Simulation summary

[r2SCAN] La₃CuGeO₇ (P6₃): static k value = 21
[r2SCAN] ZnSnS₂ (Pnma): static k value = 14
[r2SCAN+rVV10] KAsP2S6 (P21): static k value = 10
[r2SCAN] Ruddlesden-Popper Ba₂ZrO₄: static k value = 36
[r2SCAN] β-BiNbO₄: static k value = 46 [experiment: BiNbO4 (Pnna): static permittivity 41.5 (ceramic, microwave, with 0.4 wt% B2O3 sintering aid, sintered 960 C)]
[r2SCAN] NaBeSi₂P (P3m1): static k value = 14
[r2SCAN] BiRuTe (P2₁/c): static k value = 37
[r2SCAN] Ca₂MgPN (Ima2): static k value = 21
[r2SCAN] KNa₂(IO₃)₃ (P3c1): static k value = 7
[r2SCAN+rVV10] PbBi2Po2Te2 (R-3m): static k value = 123
[HSE06] perovskite KMgF₃ (Pm3̄m): static k value = 7 [experiment: static permittivity 5.98]
[r2SCAN] NaVO₃ (R3c): static k value = 16 [experiment: NaVO3 (C2/c): static permittivity 17 (single crystal, along c)]
[r2SCAN+rVV10] NbO₂(ClO₂) (P2₁/m): static k value = 32
[r2SCAN+D4] Ta2O3Cl4 (C2/m): static k value = 25
[r2SCAN+rVV10] LiY₃SiSe₆S (P6₃): static k value = 16
[r2SCAN+rVV10] Na2SiO3 (Cc): static k value = 9
[r2SCAN] KNaMg₂F₆ (Amm2): static k value = 18
[r2SCAN+rVV10] NbSe₂Cl₂ (P1̄): static k value = 7
[r2SCAN] Ag₂TaVO₆ (Pmc2₁): static k value = 34
[r2SCAN] UO₂(SO₄) (I4̄3d): static k value = 7
[r2SCAN+rVV10] beta-SrBr₂: static k value = 8
[r2SCAN] ZnV₂O₆ (Pm): static k value = 10 [experiment: ZnV2O6 (C2/m): static permittivity 14.6 (polycrystal, microwave dielectric measurement)]
[r2SCAN] BaTiO₃ (P4bm): static k value = 73 [experiment: BaTiO3 (P4mm): static permittivity 1200 (at 1 MHz)]
[r2SCAN] Ra2SrHf3O9 (P21/c): static k value = 42
[r2SCAN] LiMgH3 (R3c): static k value = 10
[r2SCAN] PrYO₃ (Pnma): static k value = 29
[r2SCAN] RbTlS (P3m1): static k value = 10
[r2SCAN+rVV10] Tl₂Au₂ThTe₄ (C2/m): static k value = 31
[r2SCAN+rVV10] K3AsSe3 (P213): static k value = 8
[r2SCAN+rVV10] NbOBr₃ (P4̄2₁m): static k value = 8
[r2SCAN+rVV10] WSe₂ (P6̄m2): static k value = 10 [experiment: WSe2 (P63/mmc): static permittivity 9 (along c)]
[r2SCAN] Nd₂WO₆ (P2₁2₁2₁): static k value = 18